compound; space group; case; functional; remark; result; observed
SnS; P21/m; -; HSE06; -; "theoretical maximum gap around the Fermi energy 0.666 eV; theoretical electronic gap between occupied and empty levels 0.666 eV"; SnS (orthorhombic, Pnma): band gap 1.08 eV (single crystal, 300 K, indirect, optical absorption)
orthorhombic Na3NbS2Se2; Fmm2; -; HLE17; -; "theoretical maximum gap around the Fermi energy 1.771 eV; theoretical electronic gap between occupied and empty levels 1.771 eV"; -
tetragonal Rb2NaIrCl6; I4/m; neutral interstitial chlorine, 30-atom cell; RS-DDH; -; "theoretical maximum gap around the Fermi energy 2.539 eV; theoretical electronic gap between occupied and empty levels 1.276 eV; total spin moment ms of the cell 1 μ_B; largest local magnetic moment (spin contribution) 0.298 μ_B"; -
monoclinic MgWO4; -; zinc at the tungsten position, 1 in 4; DD-r2SCANH; doubtful; theoretical maximum gap around the Fermi energy 2.598 eV; MgWO4 (P2/c): optical gap 4.17 eV (at an unstated temperature, by ultraviolet–visible spectroscopy, on a sample made by solid-state reaction)
monoclinic MgCd5Zn6S9Se3; Cm; close pair; r2SCANh; -; "theoretical maximum gap around the Fermi energy 1.715 eV; theoretical electronic gap between occupied and empty levels 1.715 eV"; -
orthorhombic Hf2GeSiO8; Cmm2; indium at the silicon position, 1 in 4; PBEsol; -; "theoretical maximum gap around the Fermi energy 2.699 eV; theoretical electronic gap between occupied and empty levels 0.000 eV"; -
tetragonal BeO; P4_2/mnm; -; DD-RSH-CAM; -; "theoretical maximum gap around the Fermi energy 11.61 eV; theoretical electronic gap between occupied and empty levels 11.61 eV"; BeO (wurtzite, P63mc): band gap 10.6 eV
orthorhombic ordered Sn0.625Ge0.375O; Pmm2; -; RS-DDH; -; "theoretical maximum gap around the Fermi energy 0.731 eV; theoretical electronic gap between occupied and empty levels 0.731 eV"; -
trigonal Mg2Zn6S5Se3; P3m1; gallium at the zinc position (site 3 of 6), 1 in 18; mBEEF; -; "theoretical maximum gap around the Fermi energy 1.537 eV; theoretical electronic gap between occupied and empty levels 0.039 eV"; -
monoclinic Cs2AsTe3; P2_1/c; -; evGW0@r2SCAN; -; "theoretical maximum gap around the Fermi energy 2.095 eV; theoretical electronic gap between occupied and empty levels 2.095 eV"; -
rhombohedral ordered Ge0.75Si0.25; R3m; -; PBEsol0; -; "theoretical maximum gap around the Fermi energy 1.577 eV; theoretical electronic gap between occupied and empty levels 1.577 eV"; -
monoclinic Ba2In2O5; C2/c; neutral barium vacancy defect (site 2 of 2), 36-atom cell; PBEsol; doubtful: the moment doesn't fit the electron count, so bands are partly filled on this k-mesh; "theoretical maximum gap around the Fermi energy 0.906 eV; theoretical electronic gap between occupied and empty levels 0.000 eV"; Ba2In2O5 (Ima2): optical gap 2.94 eV (at an unstated temperature, by diffuse reflectance spectroscopy, on a polycrystal)
Ba4NiSbO8; P2/m; Sr substituting for Ba (site 2 of 2), 1 in 8; CAM-B3LYP; doubtful; theoretical maximum gap around the Fermi energy 4.532 eV; -
rhombohedral Ga7P3As3Sb; R3m; aluminum at the gallium position (site 5 of 7), 1 in 21; HISS+SOC; -; "theoretical maximum gap around the Fermi energy 0.706 eV; theoretical electronic gap between occupied and empty levels 0.706 eV"; -
tetragonal CdHg2ZnTe4; P-4m2; neutral cadmium-on-zinc antisite defect, 32-atom cell; GW (G₀W₀@r2SCAN); -; "theoretical maximum gap around the Fermi energy 0.639 eV; theoretical electronic gap between occupied and empty levels 0.639 eV"; -
Sc2In3AlN6; P2/m; Ge substituting for In (site 1 of 2), 1 in 6; HSE06; -; "theoretical maximum gap around the Fermi energy 0.719 eV; theoretical electronic gap between occupied and empty levels 0.000 eV"; -
Y2ScAlN4; I-4; -; HSE06; -; "theoretical maximum gap around the Fermi energy 3.282 eV; theoretical electronic gap between occupied and empty levels 3.282 eV"; -
monoclinic Ti3SiO8; Pm; neutral titanium vacancy defect (site 1 of 3), 24-atom cell; HSE06; doubtful; theoretical maximum gap around the Fermi energy 1.835 eV; -
orthorhombic CuInTe2; Pmn2_1; -; HSE06; -; "theoretical maximum gap around the Fermi energy 0.307 eV; theoretical electronic gap between occupied and empty levels 0.307 eV"; CuInTe2 (I-42d): band gap 0.95 eV
pyrochlore Lu2Sn2O7; -; yttrium at the lutetium position, 1 in 8; HSE06; -; "theoretical maximum gap around the Fermi energy 4.437 eV; theoretical electronic gap between occupied and empty levels 4.437 eV"; -
orthorhombic GeCu2O4; Fddd; -; r2SCAN; -; "theoretical maximum gap around the Fermi energy 0.928 eV; theoretical electronic gap between occupied and empty levels 0.928 eV"; -
wurtzite CdS; P63mc; Sn substituting for Cd, 1 in 24; r2SCAN0; -; "theoretical maximum gap around the Fermi energy 2.097 eV; theoretical electronic gap between occupied and empty levels 2.097 eV"; undoped CdS (P63mc): band gap 2.4 eV (bulk)
trigonal NaBaGaF6; P312; silver at the sodium position, 1 in 6; HSE06; -; "theoretical maximum gap around the Fermi energy 5.576 eV; theoretical electronic gap between occupied and empty levels 5.576 eV"; -
CdSn2O2Br2; -; nanosheet; TASK; -; "theoretical maximum gap around the Fermi energy 3.771 eV; theoretical electronic gap between occupied and empty levels 3.771 eV"; -